Computed values

formula  space group  case  functional  remark  result  measured
V<sub>2</sub>CAl  No. 166  -  r2SCAN+SOC  -  heat of formation -0.52 eV atom⁻¹  V2CAl (P63/mmc): formation enthalpy = -188 kJ/mol (give or take 0.037, at 298 K, from a reaction's equilibrium temperature)
ZnMg<sub>2</sub>O<sub>3</sub>  No. 129  [100] axis strained uniaxially by +1.5%  GGA-PBEsol  without LO-TO splitting  highest Γ-point phonon frequency 639 cm⁻¹  -